| compound | symmetry | case | method | remark | result | observed |
|---|---|---|---|---|---|---|
| KLiZnTe2 | I-4m2 | - | PBEsol | - | cell volume per atom 27.7 Å³/atom | - |
| Pb2LaNbO6 | I4/m | in the Ba2LaNbO6 lattice | MN12-SX | - | calculated smallest valence-to-conduction band gap at the same k-point 3.118 eV | - |
| Ca2HfZr3Ir4 | C222 | - | LDA | doubtful: it includes the strain energy of another functional's geometry | ΔH_mix relative to CaHf2Ir2 (I4/mmm) and CaZr2Ir2 (I4/mmm) 0.898 meV per atom | - |
| hcp Co | - | - | AM05 | - | electronic density of states near the Fermi level (within about 0.2 eV) 0.828 states/eV per atom; spin polarization around the Fermi energy -62.92 %; largest atomic spin magnetic moment 1.681 μB | ordered moment = 1.71 μB (powder, for Co) |
| Pb2HgSnTe4 | R3m | - | PET-MAD-S 1.6 (machine-learned potential) | - | cell volume per atom 32.8 Å³/atom | - |
| VPt2Ni2 | C2/m | - | optB88-vdW | - | formation energy from the elements -0.33 eV/atom | - |
| MgBe2ZnS4 | P-42m | under biaxial strain of +2% in the (001) plane | r2SCAN | without LO-TO splitting | top zone-centre optical mode 538 cm-1 | - |
| AlBN2 | R3m | +3% biaxial strain in (0001), no Poisson relaxation | SOGGA11 | - | E_strained − E_unstrained 25.98 meV per atom; average in-plane normal stress (+ tensile, − compressive) 16.45 GPa | - |
| GaAl2N3 | Immm | - | PBEsol | - | formation energy from the elements -0.98 eV/atom | - |
| HfIr2Ga | I4/mmm | - | vdW-DF | doubtful: it includes the strain energy of another functional's geometry | formation energy from the elements -0.76 eV/atom | - |
| Sr3BAsO3 | P63/mmc | - | SevenNet-l3i5 (machine-learned potential) | - | lowest zone-center optical phonon frequency (negative if imaginary) 56.32 cm-1 | - |
| In2AlP2As | P3m1 | under biaxial strain of +1% in the (0001) plane | r2SCAN | - | relative change in the (0001) interplanar spacing -0.533 % | - |
| YTaSb | P4/nmm | - | r2SCAN | - | 300 K lattice-scattering resistivity in the basal plane 16.53 μΩ·cm; ρph(300 K) along c 31.45 μΩ·cm; λ 0.218; mean free path le of conduction electrons at room temperature 10.43 nm | - |
| ReB3 | R-3m | - | HISS+SOC | - | calculated bandgap energy 0.00 eV | - |
| Li2HfWO6 | R-3 | - | PBEsol | - | formation energy from the elements -2.63 eV/atom | - |
| anatase HfO2 | - | under 6 GPa pressure | PET-OMAD-S (machine-learned potential) | - | cell volume per atom 13.4 Å³/atom | HfO2 (P21/c) at ambient pressure: volume = 11.53 Å³/atom (diffraction) |
| Sc2AgAl | Cmcm | - | PET-OMat-S (machine-learned potential) | - | cell volume per atom 20.0 Å³/atom | - |
| MgAlInS4 | P222 | - | AM05 | doubtful: it includes the strain energy of another functional's geometry | formation energy from the elements -0.92 eV/atom | - |
| Ti2Se | P63/mmc | - | HISS+SOC | - | cell volume per atom 17.0 Å³/atom | Ti2Se (Pnnm): volume = 16.46 Å³/atom (diffraction) |
| ZnGa2SiN4 | Pmm2 | - | PBEsol | without LO-TO splitting | top zone-centre optical mode 861 cm-1 | - |
| FrRbTiCl6 | F-43m | in the FrCsTiCl6 lattice | HSE06 | - | lowest zone-center optical phonon frequency (negative if imaginary) 27.77 cm-1 | - |
| TaRuNiCu | Pmmm | under biaxial strain of -0.8% in the (001) plane | r2SCAN | - | cell volume per atom 13.1 Å³/atom | - |
| LaPtI | P-3m1 | under biaxial strain of +1.5% in the (0001) plane | r²SCAN+D3(BJ) | - | E_strained − E_unstrained 3.103 meV per atom; average in-plane normal stress (+ tensile, − compressive) 1.034 GPa | - |
| TiCuAl2 | P4/mmm | - | PBEsol+DMFT | - | maximum PM-phase persistent d-shell moment 0.166 μB; maximum equal-time d-shell moment 1.676 μB; quasiparticle mass enhancement 1.146 | - |